Calculated properties

SeSn3Te2 [P-3m1, No. 164], (11-20) slab, 6.5 Å film by WC (remark: doubtful) → WF 4.20 eV
AuLa4Ru [C2/c, No. 15] by SG4 → mean density of states in a window of roughly ±0.4 eV centred on E_F 1.093 states/eV per atom
YVO4 [C2/c] by TASK → calculated largest energy gap near the Fermi level 3.470 eV, calculated electronic gap between occupied and empty levels 3.470 eV [observed: YVO4 (zircon, I41/amd): band gap 3.8 eV (single crystal, optical absorption and reflectance)]
HfNSnZr [P-6m2, No. 187], neutral Sn-on-Zr antisite (Sn_Zr), 32-atom cell by SG4 → mean density of states in a window of roughly ±0.4 eV centred on E_F 0.441 states/eV per atom
PdSrTe [P-6m2, No. 187], (11-20) slab, 4.6 Å film by sX-LDA (remark: doubtful: this k-mesh is coarse for a metal) → EA 2.98 eV
AuCu4U [F-43m, No. 216], neutral Cu-on-U antisite (Cu_U), 24-atom cell, from the pure elements by r²SCAN (remark: not the ground state; doubtful: it includes the strain energy of another functional's geometry) → E_f -0.81 eV
Cu5Pd [Cmmm, No. 65], substitutional Cd on the Cu site (Cd_Cu) (site 1 of 3), 1 in 30 by HSE06 → mean density of states in a window of roughly ±0.4 eV centred on E_F 0.223 states/eV per atom
CaCo2N2 [I4/mcm, No. 140] by HSE06 → average volume per atom 13.6 Å³/atom